Calculations on Li2CaAg2As2 in R-3m, No. 166 ([0001] axis strained uniaxially by +1.5%) with r2SCAN meta-GGA yield a density of electronic states g(E) within roughly 0.2 eV on either side of the Fermi level of 0.079 states/eV per atom, a strain energy of 0.953 meV/atom and a uniaxial stress (+ tensile, − compressive) of 1.164 GPa. Calculations on ZnCuMo2O8 in P-1, No. 2 (pressure: 16 GPa) with MACE-MPA-0 (machine-learned potential) yield an average volume per atom of 10.4 Å³/atom. With rVV10, we obtain for SnPbAs2 in R3m, No. 160 a density of electronic states g(E) within roughly 0.2 eV on either side of the Fermi level of 0.551 states/eV per atom and an average Fermi velocity of 6.752 10⁵ m/s. With r2SCAN meta-GGA, we obtain for PbGaBO4 in Pnma, No. 62 an a-axis length of 7.038 angstrom, a unit-cell edge length b of 5.918 angstrom, a cell parameter along the c axis of 8.263 angstrom, a mass density of 6.788 g/cm3 and a mean nearest-neighbor separation of 1.665 angstrom. Experimentally, PbGaBO4 (Pnma) has a = 6.994, b = 5.893, c = 8.249 Å (X-ray diffraction, on the paper's own axes). Calculations on CsUCuSe3 in Cmcm, No. 63 with SOGGA11 yield a density of electronic states g(E) within roughly 0.4 eV on either side of the Fermi level of 0.884 states/eV per atom, a near-EF spin polarization of 97.12 % and a maximum local spin moment of 2.018 μ_B. With PET-OMat-S (machine-learned potential), we obtain for Na2LiCu3C6 in R32, No. 155 an average volume per atom of 18.6 Å³/atom. With HISS, we obtain for C22H2F10O2S3 in P-1, No. 2 (remark: doubtful) an electron effective mass of 8.90 mₑ. Calculations on Sr4PdCu3 in Pmm2, No. 25 with r2SCAN meta-GGA yield an average volume per atom of 28.1 Å³/atom. With HSE06+D3, we obtain for SeO2 in Pmc21, No. 26 (-2% biaxial strain parallel to (010)) an ε⊥ (normal to the (010) plane) of 1.264 %. Calculations on Ce2MnIr2 in C2/m, No. 12 with r2SCAN meta-GGA yield a density of electronic states g(E) within roughly 0.4 eV on either side of the Fermi level of 1.504 states/eV per atom, a near-EF spin polarization of 41.05 % and a maximum local spin moment of 3.697 μ_B. Calculations on PtCo4Ni3 in Pmm2, No. 25 with SevenNet-0 (machine-learned potential) yield an E_f of 0.02 eV per atom. With PET-OMat-S (machine-learned potential), we obtain for MnFe3Ge4 in R3, No. 146 a compression modulus of 124 GPa. With HSE06 hybrid DFT, we obtain for Al5P4Sb in R3m, No. 160 ([0001] axis strained uniaxially by +0.75%) a theoretical minimum vertical band gap of 1.469 eV, a strain energy of 0.536 meV/atom and a uniaxial stress (+ tensile, − compressive) of 1.108 GPa. Calculations on HfSe3 in Cmcm, No. 63 (+0.5% biaxial strain parallel to (010)) with rev-vdW-DF2 yield a density of electronic states g(E) within roughly 0.2 eV on either side of the Fermi level of 0.115 states/eV per atom, a strain energy of 0.314 meV/atom and a mean biaxial stress (tension positive) of 0.597 GPa. With HSEsol, we obtain for Sr3Fe2O4I2 in I4/mmm an average volume per atom of 19.3 Å³/atom. With WC, we obtain for SrC2 in P-1, No. 2 a softest optical mode frequency at q = 0 (negative if unstable) of 197.5 1/cm.